{"compound": "HfSnGeSi₃N₈", "space_group": "#6", "system": "at 6 GPa", "method": "PET-MAD-S 1.6 (machine-learned potential)", "volume per atom [Å^3/atom]": 12.0}
{"compound": "Ni₆SiSe₂", "space_group": "#107", "method": "PBE", "volume per atom [Å^3/atom]": 13.4}
{"compound": "Bi-IV", "system": "+0.5% biaxial strain in the (001) plane", "expt.": "unstrained Bi (R-3m): volume = 34.99 Å³/atom (4 K, diffraction)", "method": "PET-OMat-S (machine-learned potential)", "volume per atom [Å^3/atom]": 32.5}
{"compound": "CoF₂", "space_group": "#136", "system": "+0.8% biaxial strain in the (001) plane", "expt.": "unstrained CoF2 (P42/mnm): volume = 11.69 Å³/atom (diffraction)", "method": "r²SCAN+rVV10", "volume per atom [Å^3/atom]": 11.5}
{"compound": "AlN", "space_group": "P63/mmc", "system": "+1.5% uniaxial strain along [11-20]", "expt.": "unstrained AlN (P63mc): volume = 10.43 Å³/atom (diffraction)", "method": "MEAM (force field)", "volume per atom [Å^3/atom]": 9.0}
{"compound": "CoNi3Si8", "space_group": "P4/mmm", "method": "r2SCAN", "volume per atom [Å^3/atom]": 12.8}
{"compound": "CdZnS₂", "space_group": "#160", "method": "PBEsol", "volume per atom [Å^3/atom]": 22.0}
{"compound": "Mo₃Nb₃Al₂C₄", "space_group": "#164", "system": "-0.5% uniaxial strain along [11-20]", "method": "PBE", "volume per atom [Å^3/atom]": 12.9}